{"compound": "K2PdBr4", "space_group": "P4/mmm", "system": "+3% uniaxial strain along [001]", "method": "SCAN", "mean atomic volume [Å³/atom]": 34.0, "experimental value": "unstrained K2PdBr4 (P4/mmm): volume 33.79 Å³/atom (diffraction)"}